DFT results

- stannite Cu₂HgSiTe₄ [No. 121], uniaxially strained by -1% along [100]: r2SCAN50 calculated band gap 2.99 eV
- Sr₃In₂O₆ [No. 139], +0.75% isotropic strain within the (001) plane: HSE06 calculated band gap 2.16 eV
- BaAgAl₂ [No. 166], using the BaAgZn₂ cell parameters: PBEsol calculated band gap 0.00 eV
- HfNb2Si2C5 [R3m], -3% biaxial strain in the (0001) plane: OFR2 calculated band gap 0.00 eV
- TiCo [No. 221], +1% isotropic strain within the (110) plane: PBEsol calculated band gap 0.00 eV; vs experimental value: unstrained TiCo (Pm-3m): band gap 0 eV (a metal, no gap)
- Cu₄AgGa [No. 65]: LDA (VWN) calculated band gap 0.00 eV
- In₃Ga₂As₃Sb₂ [No. 44], uniaxially strained by -1.5% along [010]: PBEsol calculated band gap 0.00 eV
- MoWS₄ [No. 187]: HSE06 calculated band gap 1.46 eV; vs experimental value: MoWS4 (alloy, P63/mmc): band gap 1.4 eV (photoluminescence at ambient conditions)